At the LDA level, ordered W₀.₅Mo₀.₅Te₂ [Pmma] shows a theoretical band gap of 0.7 eV.
According to HSE06@PBE, NaLiTaNbO₆ [R3] has a theoretical band gap of 5.1 eV.
At the PBE+D3(BJ) level, In3GaAs2P2 [Amm2] (remark: doubtful: the gap is so narrow that the bands may be crossed or inverted) shows a theoretical band gap of 0.1 eV.
According to HSE06, InGaAl₂O₆ [R3] has a theoretical band gap of 5.0 eV.
According to BLYP, the AlPb (100) surface [C2/m] (5.3 Å thick layer) has a theoretical band gap of 0.0 eV.
According to PBE, the SrCaCu₂Sb₂ (112̄0) surface [P3̄m1] (9.0 Å thick layer) has a theoretical band gap of 0.4 eV.
At the r2SCAN+D3(BJ) level, WSSe [P3̄m1] shows a theoretical band gap of 1.0 eV. As measured, WSSe (P3m1) has an optical gap of 1.89 eV (film, 1 layer, 4 K, reflectance contrast and photoluminescence).
At the LDA level, the Hf₄CN₂ (100) surface [I4/mmm] (4.5 Å thick layer) shows a theoretical band gap of 0.0 eV.
According to GLLB-SC, the wurtzite GaN (101̄0) surface [P6₃mc] (5.6 Å thick layer) has a theoretical band gap of 3.5 eV. Experimentally, bulk GaN (wurtzite, P63mc) has a band gap of 3.45 eV (298 K).
According to r2SCAN, BaGe₃ [R3̄m] has a theoretical band gap of 0.0 eV. In experiments on BaGe3 (P63/mmc), the band gap is 0 eV (a metal, no gap).
According to r2SCAN, TaWN₂ [P3m1] has a theoretical band gap of 0.0 eV.
At the HSE06 level, MgO [Fm3̄m] shows a theoretical band gap of 6.5 eV. As measured, MgO (Fm-3m) has a band gap of 7.8 eV (rock-salt, approximate).
According to HSE06@PBE, In3GaSe3S [Pm] has a theoretical band gap of 1.2 eV.
At the PBE+D3 level, the ordered CdSe₀.₅Te₀.₅ (112̄0) surface [P3m1] (4.5 Å thick layer) shows a theoretical band gap of 2.1 eV.
At the rev-vdW-DF2 level, the InTe-I (101) surface (8.3 Å thick layer) shows a theoretical band gap of 0.5 eV. As measured, bulk InTe (tetragonal TlSe-type, I4/mcm) has a band gap of 0.4 eV (77 K, scanning tunnelling spectroscopy).
According to GW (G0W0 from PBE), Be₂SiGeAs₄ [I4̄] has a theoretical band gap of 1.1 eV.